DFT results

| Formula | Space group | Case | Method | Result | experimental value |
|---|---|---|---|---|---|
| delta′-Ti2N | - | substitutional P impurity at the N site (P_N), substitution level 1/10 | GGA-PBEsol | density of states within about 0.4 eV of the Fermi energy 0.524 states/eV per atom | - |
| ZnO(1 1 0) slab | F-43m, #216 | 9.8 Å slab | GGA-PBE | surface formation energy 0.87 J/m2 | - |
| Sc2TiSiO7(0 1 0) slab | Cm, #8 | 4.3 Å slab | GGA-PBEsol | electron affinity 2.08 eV | - |
| WMoS2Se2 | P3m1, #156 | - | PBE+D3(BJ) | a 3.214 Å; c lattice constant 12.41 Å | - |
| Ta3NbAsP3 | Cm, #8 | - | PET-OMat-S (machine-learned potential) | bulk modulus 195 GPa | - |
| NaCl-type CaSe(0 0 1) slab | - | 14.7 Å slab | PBE+D3 | electron affinity 2.54 eV | CaSe (Fm-3m): electron affinity = 2.32 eV (temperature dependence of conductivity and thermionic emission) |
| ZrNbN2 | P-6m2 | (11-20) surface, 9.2 Å film | r2SCAN+rVV10 | density of states within about 0.2 eV of the Fermi energy 0.500 states/eV per atom | - |
| BaCuNiAs2(1 0 0) slab | I-4m2, #119 | 6.3 Å slab | DFT-LDA | work function φ 3.86 eV | - |
| ilmenite-type LiNbO3(0001) slab | R-3, #148 | 18.9 Å slab | r²SCAN | valence band maximum below the vacuum level 7.01 eV | - |
| Sn | Fm-3m | - | GGA-PBEsol | a 4.728 Å; crystal density 7.460 g/cc; average nearest-neighbor distance 3.343 Å; separation of the closest pair of atoms 3.343 Å | Sn (β (white, body-centred tetragonal), I41/amd): density = 7.29 g/cm³ |
| NiCoAl | F-43m, #216 | - | revPBE | density of states within about 0.2 eV of the Fermi energy 1.542 states/eV per atom; average electron speed at the Fermi level 1.794 10⁵ m/s; spin polarisation in the vicinity of the Fermi level -67.13 %; largest local magnetic moment (spin contribution) 0.900 μB | - |
| orthorhombic ZnAs(0 0 1) slab | - | 11.5 Å slab | HSE06@PBE | calculated electronic band gap 1.10 eV | bulk ZnAs (Pbca): band gap = 0.9 eV (diffuse reflectance) |